Simulation summary

According to PBE+D3(BJ), a nanosheet of ordered Sn0.5Ge0.5Se2 (space group #12) (2L) has a conduction band minimum below the vacuum level of 5.63 eV.
At the DFT (PBEsol) level, the (010) surface of AlGa2As3 (space group Cmc21) (10.4 Å film) shows a conduction band minimum below the vacuum level of 3.95 eV.
At the DFT (PBEsol) level, a (100)-oriented surface of ordered Sn0.5Ge0.5O2 (space group #113) (9.2-Å-thick slab) shows a conduction band minimum below the vacuum level of 6.35 eV.
At the r2SCAN meta-GGA level, a nanosheet of Bi5SbTe8Se (remark: doubtful) shows a conduction band minimum below the vacuum level of 4.49 eV.
According to DFT-LDA, a film with its surfaces parallel to the (010) planes of Al2GaN3 (~14 Å thick ({110} of the parent cubic lattice), outermost Al replaced by Sc) has a conduction band minimum below the vacuum level of 2.15 eV.
According to DFT-LDA, a (110)-oriented surface of B1 KCl (11.0-Å-thick slab) has a conduction band minimum below the vacuum level of 1.09 eV. Experimentally, KCl (Fm-3m) has an electron affinity of 0.413 eV.
According to HSE06@PBE, the (11-20) surface of Ga2AlSb3 (space group P3m1) (8.8 Å film) has a conduction band minimum below the vacuum level of 3.74 eV.
According to r2SCAN meta-GGA, the (100) surface of AlTaO4 (space group C2/m) (11.6 Å film) has a conduction band minimum below the vacuum level of 3.48 eV.
According to PBEsol+D3(BJ), the (100) surface of alpha-cristobalite GeO2 (space group P41212) (5.0 Å film) has a conduction band minimum below the vacuum level of 4.83 eV.
According to r2SCAN meta-GGA, a (11-20)-oriented surface of AlLiS2 (space group #156) (11.3-Å-thick slab) has a conduction band minimum below the vacuum level of 3.48 eV.
At the DFT (PBEsol) level, the (0001) surface of SnGe (space group R-3m) (14.3 Å film, hydrogen-capped) shows a conduction band minimum below the vacuum level of 4.55 eV.
According to AM05, the (11-20) surface of HgZnS2 (space group R3m) (4.0 Å film) has a conduction band minimum below the vacuum level of 3.41 eV.
At the RPBE+D3 level, a nanosheet of BiSb3Se2Te4 (space group #8) (2L) (remark: doubtful) shows a conduction band minimum below the vacuum level of 4.28 eV.
At the HSE06@PBE level, a (11-20)-oriented surface of α-GeTe (12.5-Å-thick slab) shows a conduction band minimum below the vacuum level of 3.91 eV. In the lab, GeTe (R3m) shows an electron affinity of 4.2 eV (2e+20 carriers per cm³, from Al-Al2O3-GeTe junction, tunnelling).
At the DFT-LDA level, a (100)-oriented surface of Cd3S2Se (space group #44) (8.4-Å-thick slab) shows a conduction band minimum below the vacuum level of 4.68 eV.
According to HSE06@PBE, a nanosheet of Hf3S5Te (space group #146) (1 monolayer) (remark: doubtful) has a conduction band minimum below the vacuum level of 4.58 eV.
At the RPBE+D3 level, a (001)-oriented surface of rock-salt MgS (10.4-Å-thick slab) shows a conduction band minimum below the vacuum level of 2.38 eV.
At the PBE+D4 level, a (100)-oriented surface of AgKSb2S4 (space group #5) (10.2-Å-thick slab) shows a conduction band minimum below the vacuum level of 3.60 eV.
At the DFT (PBEsol) level, the (11-20) surface of wurtzite CdS (space group P63mc) (6.2 Å film) shows a conduction band minimum below the vacuum level of 4.07 eV. Experiment gives CdS (P63mc) an electron affinity of 4.8 eV (single crystal, photoemission).
According to DFT-LDA, a sheet of Sn2S3Se (space group Pm) (3 layers) (remark: doubtful) has a conduction band minimum below the vacuum level of 5.47 eV.
At the DFT (PBEsol) level, a (11-20)-oriented surface of ZrSiC2 (space group #156) (8.2-Å-thick slab) (remark: doubtful: the cells may differ in a second way, such as a distortion that only some of them made, so their differences needn't come from the stated change) shows a conduction band minimum below the vacuum level of 3.17 eV.
According to TPSS, a (110)-oriented surface of AuRb (space group #221) (14.8-Å-thick slab) has a conduction band minimum below the vacuum level of 2.69 eV.
At the DFT-LDA level, a (110)-oriented surface of ordered PbSe0.5Te0.5 (space group #99) (12.7-Å-thick slab) shows a conduction band minimum below the vacuum level of 4.09 eV.
According to DFT (PBEsol), a (11-20) film of BeSiP2 (about 11 Å thick (on the ordered crystal's own axes), with Sb for the outermost P) has a conduction band minimum below the vacuum level of 4.76 eV.